{"compound": "Tl2Ba3O6", "space_group": "I4/mmm", "method": "r²SCAN", "volume [Å³ per atom]": 18}
{"compound": "Ag3F2", "space_group": "C2/m, No. 12", "method": "r2SCAN+rVV10", "volume [Å³ per atom]": 16}
{"compound": "Rb2SiTe3", "space_group": "C2/m, No. 12", "method": "r2SCAN+rVV10", "volume [Å³ per atom]": 40}
{"compound": "DyCsTe4", "space_group": "P4/nbm, No. 125", "method": "r2SCAN+rVV10", "volume [Å³ per atom]": 37}
{"compound": "KNaBiS2", "space_group": "Pc", "method": "r2SCAN+rVV10", "volume [Å³ per atom]": 29}
{"compound": "Na2MoTe4O12", "space_group": "C2/c", "method": "r²SCAN", "volume [Å³ per atom]": 15}
{"compound": "Ga2N", "space_group": "Cm", "method": "r²SCAN", "volume [Å³ per atom]": 14}
{"compound": "CuMgBeAlS4", "space_group": "P21", "method": "r²SCAN", "volume [Å³ per atom]": 18}
{"compound": "V2InSr2TlO10", "space_group": "P-1, No. 2", "method": "r²SCAN", "volume [Å³ per atom]": 15}
{"compound": "Sn3Pt2Pb3O16", "space_group": "P2, No. 3", "method": "HSEsol", "volume [Å³ per atom]": 12}
{"compound": "GaHf2As3", "space_group": "P-4m2, No. 115", "method": "r2SCAN+rVV10", "volume [Å³ per atom]": 18}
{"compound": "NbTiB4", "space_group": "Pmmm, No. 47", "method": "LDA", "volume [Å³ per atom]": 9}
{"compound": "TiFeN2", "space_group": "R-3m, No. 166", "method": "r²SCAN", "volume [Å³ per atom]": 10}
{"compound": "CrO2", "space_group": "Pa-3", "method": "r²SCAN", "volume [Å³ per atom]": 9, "experimental value": "CrO2 (P42/mnm): volume = 9.50 Å³/atom (diffraction)"}
{"compound": "Hg3Zr2Ti3Br10", "space_group": "Cm", "method": "rev-vdW-DF2", "volume [Å³ per atom]": 29}
{"compound": "NdSI", "space_group": "P4/nmm, No. 129", "method": "r2SCAN+rVV10", "volume [Å³ per atom]": 29}